Computed values

r²SCAN predicts that rhodium aluminide (space group P4/mmm, No. 123) has a cell volume per atom of 13 Å^3/atom.
HSEsol predicts that Y₂PtAg (space group Amm2, No. 38) has a cell volume per atom of 23 Å^3/atom.
HSE06 gives CaRh2Zn2B (space group P4/mmm) a cell volume per atom of 16 Å^3/atom.
r²SCAN predicts that Pt₂InF₈ (space group C2/m, No. 12) (+3% biaxial strain in the (010) plane) has a cell volume per atom of 16 Å^3/atom.
GFN1-xTB (tight binding) predicts that SnGe₇C₄ (space group P3m1, No. 156) has a cell volume per atom of 16 Å^3/atom.
rMS-RPBEl gives BaCdOSe (space group P63mc) a cell volume per atom of 26 Å^3/atom.
HSE06 predicts that Ni2CuAl3 (space group Cmmm) has a cell volume per atom of 12 Å^3/atom.
In experiments on ScVO4 (I41/amd), the volume is 11.72 Å³/atom (diffraction). HSE06 predicts that scandium orthovanadate (space group P2/c, No. 13) has a cell volume per atom of 10 Å^3/atom.
Measurements on La2O3 (Ia-3) find a volume of 18.62 Å³/atom (diffraction). r2SCAN0 gives hexagonal lanthanum sesquioxide (space group P3̄m1, No. 164) a cell volume per atom of 16 Å^3/atom.
r²SCAN predicts that BaSr3Ca2S6 (space group Cm) has a cell volume per atom of 27 Å^3/atom.
HSE06 predicts that Pb7ZnTe8 (space group Pmmm) has a cell volume per atom of 33 Å^3/atom.
HSE06 gives CsCl-type cobalt monosilicide (space group Pm3̄m, No. 221) (+0.5% uniaxial strain along [001]) a cell volume per atom of 11 Å^3/atom.
PBEsol predicts that LuSbO₄ (space group I4₁/a, No. 88) has a cell volume per atom of 12 Å^3/atom.
As measured, KN3 (I4/mcm) has a volume of 16.62 Å³/atom (diffraction). LDA predicts that tetragonal potassium azide has a cell volume per atom of 15 Å^3/atom.
Experiment gives unstrained Lu (P63/mmc) a volume of 29.50 Å³/atom (diffraction). rev-vdW-DF2 gives Lu (space group P63/mmc) (+2% biaxial strain in the (11-20) plane) a cell volume per atom of 29 Å^3/atom.
As measured, NiFe (P4/mmm) has a volume of 11.49 Å³/atom (diffraction). LDA predicts that L10 NiFe has a cell volume per atom of 10 Å^3/atom.